Cd2Hg2SSe3 (space group P3m1) was studied in HSE06, where its calculated band-gap energy equals 0.6 eV. the potassium barium mercury antimonide KBaHgSb (space group P-43m) was studied in DD-r2SCANH, where its calculated band-gap energy equals 1.3 eV. HfPdPb intermetallic (space group Pnma) was studied in MGGAC, where its calculated band-gap energy equals 0.0 eV. the hafnium tungsten silicide HfWSi (space group P-62m) was studied in HSE06, where its calculated band-gap energy equals 0.0 eV. Within rSCAN, the copper mercury gallium sulfide CuHg2GaS4 (space group Ama2) is found to have a calculated band-gap energy of 0.0 eV. Within r²SCAN, the zinc indium selenide Zn3In2Se6 (space group R3) is found to have a calculated band-gap energy of 1.4 eV. Within HSE06, the lutetium silver oxide LuAg7O12 (space group Im-3) is found to have a calculated band-gap energy of 0.0 eV. Within GGA-PBEsol, VCo3 intermetallic (space group P63/mmc) ((0001) biaxial strain, ε = +1.5%) is found to have a calculated band-gap energy of 0.0 eV. Y10CdAg intermetallic (space group Cmmm) was studied in HSE06, where its calculated band-gap energy equals 0.0 eV. S (space group I4/mmm) (external pressure of 2 GPa) was studied in optB88-vdW, where its calculated band-gap energy equals 0.0 eV. When S (orthorhombic, Fddd) at ambient pressure is measured, the band gap is 2.6 eV. Within r2SCAN+rVV10, sudovikovite (PtSe2) is found to have a calculated band-gap energy of 0.0 eV. Experiment gives PtSe2 (1T, P-3m1) a band gap of 0.62 eV (film, bilayer, scanning tunneling spectroscopy). TaP (space group P63/mmc) was studied in GGA-PBEsol, where its calculated band-gap energy equals 0.0 eV. In experiments on TaP (I41md), the band gap is 0 eV (metallic, no gap). Within r²SCAN, the potassium sodium manganese chloride KNaMnCl6 (space group C2) (120° spiral magnetic order) is found to have a calculated band-gap energy of 1.7 eV. Within vdW-DF3-opt2, Zr2MnHg intermetallic (space group P4/mmm) (external pressure of 7.5 GPa) is found to have a calculated band-gap energy of 0.0 eV. C3S8 (space group P-1) (external pressure of 4.5 GPa) was studied in HSE06+D3(BJ), where its calculated band-gap energy equals 1.7 eV. Within r2SCANh, Hf2NbVO8F2 (space group Cm) (external pressure of 2 GPa) is found to have a calculated band-gap energy of 4.3 eV. Within HSE06, MnZnCd2In3 (space group C2/m) is found to have a calculated band-gap energy of 0.0 eV. NCl (space group Fm-3m) was studied in LDA, where its calculated band-gap energy equals 0.0 eV. Sr2AuO2I (space group R-3m) was studied in r²SCAN, where its calculated band-gap energy equals 2.8 eV. Ta3Ti2W3 intermetallic (space group Immm) (uniaxial strain ∥ [001]: +1.6%) was studied in HISS, where its calculated band-gap energy equals 0.0 eV. Within rSCAN, the strontium aluminum sulfide SrAl2S4 (space group I422) is found to have a calculated band-gap energy of 4.3 eV. Within HISS+SOC, the hafnium sulfide Hf3S (space group P6322) is found to have a calculated band-gap energy of 0.0 eV. Within HSEsol, Sr3Au2Sn3Pb (space group P1) (Cm order with 33% unlike pairs) is found to have a calculated band-gap energy of 0.0 eV. Within TASK, the silver lead arsenide AgPb2As3 (space group Cc) is found to have a calculated band-gap energy of 0.0 eV. Within LDA, the calcium cadmium zinc silicide CaCdZnSi2 (space group I-4m2) is found to have a calculated band-gap energy of 0.0 eV. C10H10Au2Cl2N2S2 (space group P-1) was studied in B1WC, where its calculated band-gap energy equals 3.2 eV. Within GGA-PBEsol, the titanium molybdenum germanide TiMoGe (space group Pnma) (uniaxial strain ∥ [010]: -1%) is found to have a calculated band-gap energy of 0.0 eV. Within HSE06, rock salt CdTe (space group Fm-3m) (+1.5% (110) biaxial strain, out-of-plane dimension fixed) is found to have a calculated band-gap energy of 0.0 eV. When unstrained CdTe (β, F-43m) is measured, the band gap is 1.44 eV (300 K). Within HSE06, the manganese bismuth antimonide Mn2BiSb3 (space group Fmm2) is found to have a calculated band-gap energy of 0.0 eV. Within DD-PBE0, GaAlPAs (space group P3m1) is found to have a calculated band-gap energy of 1.7 eV. body-centered cubic SF6 (external pressure of 4 GPa) was studied in LC-ωPBE, where its calculated band-gap energy equals 15.4 eV. Within HSE06, ordered Ba0.5Ca0.5N2 (space group C2) (under +1.5% shear between [001] and [010]) is found to have a calculated band-gap energy of 0.0 eV.